DFT results

Calculations on InAlPSb [Pmm2] with PET-OMAD-S+D3(BJ) (machine-learned potential) (remark: without LO-TO splitting) yield a highest zone-center phonon of 396 cm-1.
Calculations on MnVSi2 [P2_1] with GGA-PBEsol yield a volume of 12 Å³/atom.
With HSEsol, we obtain for kesterite MgCu2SnS4 ([001] axis strained uniaxially by +1.5%) a calculated smallest direct gap of 1.411 eV. In experiments on MgCu2SnS4 (I-4), the band gap is 1.55 eV (film, optical absorption).
Calculations on AlVAs2I2 [Cm] with DFT-LDA yield a density of states within about 0.2 eV of the Fermi level of 0.447 states/eV per atom, a spin polarisation near the Fermi level of 30.68 % and a largest spin moment on one atom of 0.517 μB.
With PW91, we obtain for WCrO6 [P4cc] (remark: doubtful: it includes the strain energy of another functional's geometry) a formation energy of -1.8 eV/atom.
With GGA-PBEsol, we obtain for ordered Hg0.5Zn0.5S [P3m1] a volume of 22 Å³/atom.
Calculations on a two-dimensional (2D) nanosheet of Pb3ICl5 with r2SCAN meta-GGA yield a hole mass (harmonic mean over directions) of 2.048 m_e.
Calculations on RuAg [Cmmm] (at 9 GPa) with AM05 yield a density of states within about 0.2 eV of the Fermi level of 1.392 states/eV per atom, a mean Fermi velocity of 3.549 10⁵ m/s and a largest spin moment on one atom of 0.000 μB.
Calculations on fluorite CaF2 ([110] axis strained uniaxially by +1.5%) with GGA-PBE yield a volume of 14 Å³/atom. Measurements on unstrained CaF2 (Fm-3m) find a volume of 13.59 Å³/atom (diffraction).
Calculations on TiIrCoAl [Pmmm] with LAK (remark: doubtful: it includes the strain energy of another functional's geometry) yield a formation energy of -0.8 eV/atom.
Calculations on blue gold (AuIn2) with DFT-LDA (remark: without LO-TO splitting) yield a highest zone-center phonon of 127 cm-1.
With PET-MAD-S 1.6 (machine-learned potential), we obtain for ordered Zr0.5Ti0.5N [C2/m] ([001] axis strained uniaxially by -1.5%) a volume of 11 Å³/atom.
With PET-OMat-S (machine-learned potential), we obtain for cubic BaSnO3 [Pm-3m] (+1.5% uniaxial strain along [110]) a volume of 15 Å³/atom. When unstrained BaSnO3 (Pm-3m) is measured, the volume is 13.87 Å³/atom (diffraction).
With PET-OMAD-S (machine-learned potential), we obtain for Au2In3Sb [R3m] a formation energy of -0.2 eV/atom.
Calculations on GeTiO4 [P-421m] with GGA-PBEsol yield a static dielectric constant of 142.
With optB88-vdW, we obtain for Li5TaO5 [C2/m] (remark: doubtful) an electron effective mass of 0.99 m_e.